crystal & symmetry & case & method & remark & result & measured \\
\hline
tetragonal ordered HgSe0.5S0.5 & P-4m2, #115 & - & PET-OMAD-S (machine-learned potential) & - & mean atomic volume 27.0 Å^3/atom & - \\
tetragonal Al3 As2 P1 & I-4m2, #119 & - & GW (G0W0@PBE) & - & calculated bandgap 2.09 eV & - \\
hexagonal C1 N2 Ti1 W2 & P-6m2, #187 & - & GGA-PBE & - & mean atomic volume 10.2 Å^3/atom & - \\
trigonal C1 Hf1 N2 Zr2 & P3m1, #156 & - & GGA-PBE & - & formation energy from the elements -1.53 eV per atom & - \\
ZnHgTe2 & P-4m2 & - & HSE & doubtful: it includes the strain energy of another functional's geometry & ΔH_mix relative to ZnTe (F-43m) and HgTe (F-43m) 10.47 meV atom⁻¹ & - \\
cubic palladium & Fm-3m, #225 & - & GFN1-xTB (tight binding) & - & single-crystal elastic constant C11 149.6 GPa; single-crystal elastic constant C12 151.3 GPa; single-crystal elastic constant C44 17.18 GPa & C11 = 227.1 GPa (single crystal, 300 K), C12 = 177.1 GPa (single crystal, 293 K, ultrasonic), C44 = 71.7 GPa (single crystal, 300 K, adiabatic) \\
tetragonal C1 N2 Nb1 Ti2 & I4/mmm, #139 & - & r²SCAN & - & formation energy from the elements -1.48 eV per atom & - \\
orthorhombic ordered W0.5Mo0.5Si2 & Cmmm, #65 & - & PET-MAD-S 1.6 (machine-learned potential) & without LO-TO splitting & highest optical phonon frequency at Γ 436 cm^-1 & - \\
cubic zirconium(III) nitride & - & +3.6% biaxial strain in the (001) plane & r²SCAN & - & electrical resistivity at 300 K 21.3 μΩ cm & unstrained ZrN (fcc, Fm-3m): resistivity = 21 μΩ cm \\
brucite (MgH2O2) & - & +1% uniaxial strain along [11-20], other dimensions held & r²SCAN & - & calculated bandgap 5.18 eV & - \\
monoclinic ordered Mg0.75Zn0.25O & Cm, #8 & - & PET-OMAD-S (machine-learned potential) & - & bulk modulus B 123 GPa & - \\
tetragonal Hf2 N4 Nb1 Zr1 & I-4m2, #119 & - & r²SCAN & - & bulk modulus B 283 GPa & - \\
layered LiRhO2 & - & - & PET-OMat-S (machine-learned potential) & - & mean atomic volume 9.7 Å^3/atom & - \\
Zr2CN & P-3m1 & - & GGA-PBE & - & near-Fermi-level density of states (DOS, window half-width ≈ 0.2 eV) 0.331 states/eV per atom; mean Fermi velocity ⟨v_F⟩ 4.939 10⁵ m/s & - \\
tetragonal Ca1 P2 Pd2 & I4/mmm, #139 & - & LDA & - & near-Fermi-level density of states (DOS, window half-width ≈ 0.2 eV) 0.351 states/eV per atom & - \\
A-type lanthanum sesquioxide & - & at 8 GPa & GGA-PBEsol & - & a-axis length 3.873 Å; unit-cell parameter c 5.795 Å; mass per unit volume 7.188 g/cm^3; mean NN distance 2.387 Å; shortest center-to-vertex distance in the La coordination polyhedron 2.325 Å; distance from lanthanum to the furthest atom in its first coordination sphere 2.634 Å & La2O3 (P-3m1) at ambient pressure: density = 6.51 g/cm³ (theoretical full density); La2O3 (hexagonal, P-3m1) at ambient pressure: a = 3.937, c = 6.13 Å \\